Simulation summary

r2SCAN gives Li₂BaTa₂O₇ [I4/mmm, #139] (+1.5% uniaxial strain along [110]) a mean atomic volume of 12 Å^3/atom.

GLLB-SC predicts that NaMgBO₃ [C2/c, #15] (+1% uniaxial strain along [100], other dimensions held) (remark: doubtful) has a hole conductivity effective mass (directional harmonic mean) of 1.885 m_e.

MACE-MPA-0 (machine-learned potential) gives SnSi₅ [Imm2, #44] (at 1 GPa) (remark: without LO-TO splitting) a maximum zone-center phonon frequency (no LO-TO splitting) of 432 1/cm.

r2SCAN+rVV10 predicts that SrSc₂B₂O₇ [R32, #155] has a theoretical direct band gap of 4.822 eV.

LDA (VWN) predicts that HfSnS₂Se₂ [P3m1, #156] (-1.5% biaxial strain in the (0001) plane) has a theoretical band gap of 0.3 eV.

PBEsol gives VAlS₃ [R32, #155] a density of 3.439 g/cc, a mean nearest-neighbor separation of 2.378 Å, a unit-cell edge length a of 6.009 Å, a lattice parameter c of 16.13 Å and a mean S-site bond distance (CN = 4) of 2.398 Å.

PBEsol predicts that a nanosheet of niobium disulfide (-3% uniaxial strain in its plane, at right angles to a shortest lattice vector) has a workfunction of 6.1 eV.

PBEsol predicts that GaAlAsSb [Pmm2, #25] (remark: doubtful: the gap is so narrow that the bands may be crossed or inverted) has a theoretical direct band gap of 0.171 eV.

PET-OMat-S (machine-learned potential) predicts that Hf₂Zr₂TiN₅ [Immm, #71] (-2% biaxial strain in the (010) plane) has a mean atomic volume of 11 Å^3/atom.

PBEsol gives Li₂TaNbO₆ [R3̄, #148] (+2% uniaxial strain along [11-20]) a theoretical direct band gap of 2.902 eV.

PBEsol gives Zr2Cu [I4/mcm] a mean atomic volume of 18 Å^3/atom. In the lab, Zr2Cu (I4/mmm) shows a volume of 19.33 Å³/atom (diffraction).

PBE gives Sn₅STe₄ [I4/mmm, #139] (+1% biaxial strain in the (001) plane, other dimensions held) a theoretical band gap of 0.0 eV.

revTPSS predicts that InB₃N₂P₂ [P3m1, #156] has an electronic density of states near the Fermi level (within about 0.2 eV) of 0.219 states/eV per atom.

PBE+D3(BJ) gives InGa₃TeSe₃ [P3m1, #156] (remark: doubtful) an elastic constant C44 of 10.08 GPa and a Voigt-Reuss-Hill Poisson ratio ν_VRH of 0.292.

vdW-DF-cx predicts that β-Si3N4 [P63/m] (started as P63/m) has a mean atomic volume of 11 Å^3/atom. Measurements on Si3N4 (P63/m) find a volume of 10.39 Å³/atom (150 K, diffraction).

PBEsol gives Pd2Ge [P63/mmc] (at 2.5 GPa) a mean atomic volume of 14 Å^3/atom.

PBEsol predicts that MnFe3 [R-3m] (+1% biaxial strain in the (11-20) plane, other dimensions held) has a magnetic moment of 1.8 μB per atom.

PBEsol gives Na₂LiAlH₆ [Fm3̄m, #225] (+1% uniaxial strain along [110]) a theoretical band gap of 2.5 eV.

PW91 gives Mn₆FeNi₇ [P4/mmm, #123] (-4.5% biaxial strain in the (001) plane, other dimensions held) a magnetic moment of 2.1 μB per atom.

rev-vdW-DF2 gives chromium(II,III) oxide [Fd3̄m, #227] (at 8 GPa) an electronic density of states near the Fermi level (within about 0.4 eV) of 0.377 states/eV per atom, an electron spin polarization in an energy window around EF of -88.52 % and a max. atomic spin moment ms of 3.062 μ_B.

PET-OMAD-S (machine-learned potential) gives ZrNiGe2 [Pmn21] a mean atomic volume of 16 Å^3/atom.

EAM (force field) gives Fe₂Pt₃Pd₃ [P4mm, #99] an elastic constant C44 of 95.67 GPa, a Voigt-Reuss-Hill Poisson ratio ν_VRH of 0.361, an aggregate compressional wave velocity VP of 4.622 km/s, a polycrystalline transverse sound velocity of 2.153 km/s and a Debye temperature from elastic constants of 300.3 K.

MACE-MPA-0 (machine-learned potential) gives In₃Cl₂I [P6̄m2, #187] a ΔHf of -0.8 eV per atom.

r2SCAN gives a nanosheet of GeSnS₂Se₂ (+2.4% biaxial strain in its plane) an EA of 5.8 eV.

PBEsol predicts that ZnCdSeTe [Pmm2, #25] has a d_max from Se to its first coordination shell of 2.638 Å.

LDA predicts that Pb2TiTaO6 [P4/mmm] (-0.5% uniaxial strain along [100]) (remark: doubtful) has a magnetic moment of 0.0 μB per atom.

PBE0 gives MgZnO₂ [P3m1, #156] (-3% uniaxial strain along [11-20]) a theoretical direct band gap of 4.157 eV. When MgZnO2 (alloy, P63mc) is measured, the band gap is 4.5 eV (film).

BLYP predicts that CoNi₄Si₁₀ [R3̄m, #166] (-2.4% biaxial strain in the (0001) plane) has an electronic density of states near the Fermi level (within about 0.4 eV) of 0.213 states/eV per atom.

r2SCAN predicts that PtCoO₂ [R3̄m, #166] (remark: doubtful) has an electronic density of states near the Fermi level (within about 0.2 eV) of 0.125 states/eV per atom.

PBEsol predicts that ScGe2TaS6 [Fm-3m] has a mean atomic volume of 22 Å^3/atom.

PET-OMat-S (machine-learned potential) gives CoNiSi₄ [C2/m, #12] a mean atomic volume of 13 Å^3/atom.

MACE-MPA-0 (machine-learned potential) gives Mg₂CdZnO₄ [C2, #5] a mean atomic volume of 11 Å^3/atom.